Calculated properties

Crystal & Space group & System & Method & Remark & Result & expt. \\
\hline
ordered Zr$_{1.5}$Hf$_{1.5}$N$_{4}$ & Imm2 & neutral Hf self-interstitial, 28-atom supercell & GGA-PBE & - & largest shift of a host atom 1.513 Å & - \\
HfTa2C3 & Immm & (010) surface, 9.0 Å film & PET-OMAD-S (machine-learned potential) & - & surface energy 1.73 J/m² & - \\
In & Im-3m & (001) surface, 7.4 Å film & LDA+SOC & doubtful: it includes the strain energy of another functional's geometry & surface energy 0.53 J/m² & In (phase not stated): mean surface energy = 0.674 J/m² (high temperature, printed temperature unit doubtful) \\
orthorhombic TiNiSi & Pnma & (100) slab, 12.3 Å slab & GGA-PBEsol & doubtful: it includes the strain energy of another functional's geometry & surface energy 3.09 J/m² & - \\
Hf$_{2}$SSe$_{2}$Te & Cm & sheet, 2-layer stack & rev-vdW-DF2 & - & work function 5.07 eV & - \\
ordered Sn$_{0.5}$Si$_{0.5}$O$_{2}$ & Cmmm & (010) slab, 12.9 Å slab & HSE & - & ionization potential 8.41 eV & - \\
TiIrSi2 & P21/m & (001) surface, 6.0 Å film & r²SCAN & - & surface energy 1.97 J/m² & - \\
BiTeI & P6$_{3}$mc & sheet, 4-layer stack & PBEsol+D3 & - & calculated smallest direct gap 0.548 eV & bulk BiTeI (P-3m1): band gap = 0.38 eV \\
Al$_{4}$N$_{3}$P & Pm & neutral Al monovacancy (site 1 of 4), biaxial ε$_{∥}$ = +1.5%, (001) plane in the ordered lattice's basis, cell size 32 atoms, μ$_{i}$ at pure-element values & LDA & doubtful: it includes the strain energy of another functional's geometry & defect formation energy 3.53 eV & - \\
KLi$_{2}$PS$_{4}$ & I-42m & (100) slab, 9.8 Å slab & GGA-PBEsol & - & electron affinity 3.07 eV & - \\
Ti$_{2}$TaWN$_{2}$ & P4mm & (110) slab, 4.3 Å slab & GGA-PBEsol & - & mean distance to the nearest neighbour 2.001 Å; distance between the film's outermost nuclei 2.598 Å; shortest distance between two atoms 1.941 Å & - \\
Sn$_{2}$AsPCl$_{2}$ & Pm & sheet, 3-layer stack & rVV10 & doubtful & work function 4.21 eV & - \\
ordered Zr$_{0.5}$Ti$_{0.5}$Si$_{2}$ & Amm2 & (010) slab, 9.0 Å slab & GGA-PBE & - & density of states within about 0.2 eV of the Fermi level 0.500 states/eV per atom & - \\
Ta$_{2}$WMo$_{2}$ & C2/m & - & AM05 & - & density of states within about 0.2 eV of the Fermi level 0.494 states/eV per atom & - \\
ordered Sc$_{0.75}$In$_{0.25}$N & R-3m & neutral Sc monovacancy (site 2 of 2), 32-site supercell, all Δμ = 0 relative to the elemental phases & SevenNet-0 (machine-learned potential) & - & defect formation energy 7.10 eV & - \\
RuRhAl$_{2}$ & - & (110) film, approximately 10 Å thick, with Ge on the outermost Al sites & GGA-PBEsol & - & work function 4.89 eV & - \\
rock-salt AlAs & - & (001) slab, 10.5 Å slab & GGA-PBEsol & - & density of states within about 0.2 eV of the Fermi level 0.366 states/eV per atom & - \\
BAs & I-4m2 & neutral B monovacancy, -0.8% biaxial (001) strain, 32-atom supercell, B-rich conditions & GGA-PBEsol & doubtful: it includes the strain energy of another functional's geometry & defect formation energy 2.48 eV & - \\
TiWSi4 & F222 & - & GGA-PBEsol & - & energy of formation -0.54 eV per atom & - \\
rock-salt YSe & - & neutral Y monovacancy, Y-rich environment, 32 atoms per supercell & r²SCAN & doubtful & defect formation energy 0.45 eV & - \\
Mn$_{3}$ZnS$_{4}$ & Pm-3m & - & PET-OMat-S (machine-learned potential) & - & bulk modulus 45 GPa & - \\
AlTaO4 & C2/m & - & GGA-PBEsol & - & lattice constant a 12.15 Å; lattice constant b 3.782 Å; lattice constant c 6.454 Å; density 6.391 g/cm³; mean distance to the nearest neighbour 1.866 Å; β of the conventional cell 107.7 ° & a = 12.135, b = 3.776, c = 6.449 Å (database entry for the structure in Z. Anorg. Allg. Chem. 596, on the paper's own axes); AlTaO4 (alumotantite, Pbcn): density = 7.47 g/cm³ \\
thiospinel CuRh$_{2}$S$_{4}$ & - & - & r²SCAN & doubtful: the average over energy may be far from the value at the Fermi level itself, and can even change the other way & density of states within about 0.4 eV of the Fermi level 0.495 states/eV per atom & - \\
AuTlI$_{4}$ & P2$_{1}$/c & sheet, layer number N = 1 & HSEsol & - & calculated band gap 1.38 eV & - \\